Calculated properties

- hexagonal Hf2N2Te (P63/mmc, no. 194): DFT (PBEsol) formation energy -1.58 eV/atom
- hexagonal MnCoGe, +3% uniaxial strain parallel to [11-20]: DFT-LDA magnetic moment 1.00 μB/atom [measured: unstrained MnCoGe (P63/mmc): net moment = 0.927 μB/atom]
- cubic NbMn4Cd (F-43m, no. 216): DFT-LDA (remark: doubtful) formation energy 0.04 eV/atom
- RbK2AgO2 (I4/mmm): PET-OMat-S (machine-learned potential) bulk modulus 28 GPa
- rhombohedral Cd4SSe2Te (R3m, no. 160): r2SCAN+SOC volume 29.4 Å³/atom
- tetragonal La3ZnIn2 (P4/mmm, no. 123), under biaxial strain of +0.75% in the (001) plane: r2SCAN+SOC calculated band gap 0.00 eV
- rhombohedral Sc2SrSnO6 (R3, no. 146), at the lattice parameters of Sc2CaSnO6: DFT (r2SCAN) mean distance to the nearest neighbour 2.069 Å, mean distance from the Sr site to its 6 nearest neighbours 2.523 Å
- Ti2NbCo6Ga3 (Immm): DFT (r2SCAN) magnetic moment 0.33 μB/atom